Simulation summary

ScTe4 [No. 124] by r2SCAN+rVV10 => theoretical density 5.91 g/cm^3, signed distance to the hull of all other phases (positive above) 67 meV/atom, E_coh per atom 3.50 eV per atom, density of states at the Fermi level 0.36 per eV per atom
Pb2ZnO2Cl2 [No. 12], (001) facet by r2SCAN+rVV10 => surface energy σ 0.21 J/m²
GaS [No. 166] by HSE06 => computed direct band gap 2.40 eV; vs experimental value: GaS (3-layer polytype, R-3m): band gap 2.55 eV (film, room-temperature photoluminescence)
TaV2C2 [No. 166], interstitial boron atom (B_i) by r2SCAN (remark: with one C atom pushed out of its site) => B binding energy (one added atom) 0.58 eV, effective volume of one added boron atom 3.6 Å³